Simulation summary

silver phosphate (space group No. 37) | DFT (r2SCAN) | E_f: -1.22 eV/atom; vs experimental value: Ag3PO4 (cubic, P-43n): formation enthalpy -1.28 eV/atom (298 K)
CrLi₃N₂ (space group No. 72) | DFT (r2SCAN) | E_f: -0.63 eV/atom
Th4Mn6Ge4C3 (space group Pmmm) | DFT (r2SCAN) | E_f: -0.48 eV/atom
Cs3CoO3(O3) (space group C2/m) | r²SCAN+U | E_f: -1.10 eV/atom
TaZr₃B₆ (space group No. 38) | DFT-PBE | E_f: -0.90 eV/atom
GdRhP (space group I41md) | DFT (r2SCAN) | E_f: -1.36 eV/atom
body-centered tetragonal zinc oxide | DFT (r2SCAN) | E_f: -1.60 eV/atom; vs experimental value: ZnO (P63mc): formation enthalpy -348.28 kJ/mol (298.15 K)
zinc indium sulfide (space group No. 4) | r²SCAN+rVV10 | E_f: -0.73 eV/atom
Au₂Sr (space group No. 74), nonmagnetic calculation | DFT-PBE | E_f: -0.74 eV/atom
SiNCl (space group No. 29) | DFT-PBE | E_f: -1.17 eV/atom
BeLiBO₃ (space group No. 2) | DFT (r2SCAN) | E_f: -2.69 eV/atom
Ag₃CuMg₂Gd₂ (space group No. 224) | DFT-PBE | E_f: -0.25 eV/atom
C₃H₃S₂I (space group No. 63) | r²SCAN+D4 | E_f: 0.06 eV/atom
CoCuF₆ (space group No. 14) | r²SCAN+U | E_f: -1.90 eV/atom
CrCsF₅ (space group No. 62) | r²SCAN+rVV10 | E_f: -3.00 eV/atom
chromium(III) fluoride (space group No. 221) | r²SCAN+U | E_f: -3.01 eV/atom; vs experimental value: CrF3 (R-3c): formation enthalpy -1147 kJ/mol, or -2.971 eV/atom (298.15 K, critical assessment of measured equilibria)
hafnium oxide (space group No. 15) | hybrid DFT (HSE06) | E_f: -3.57 eV/atom; vs experimental value: HfO2 (phase not stated): formation enthalpy -266 kcal/mol, or -3.84 eV/atom (298 K)
BaCsAs₂P₅ (space group No. 4) | DFT-PBEsol | E_f: -0.46 eV/atom
potassium pyrovanadate (space group No. 12) | r²SCAN+U | E_f: -2.33 eV/atom
MnMg₂F₆ (space group No. 136) | DFT (r2SCAN) | E_f: -3.51 eV/atom
Cd₂Cu₃CsS₄ (space group No. 119) | hybrid DFT (HSE06) | E_f: -0.60 eV/atom
EuSi2 (space group P-3m1) | DFT (r2SCAN) | E_f: -0.53 eV/atom
Fe₆TiSi₃ (space group No. 160) | DFT (r2SCAN) | E_f: -0.32 eV/atom
PtPdNi₂ (space group No. 139) | DFT-PBE | E_f: -0.04 eV/atom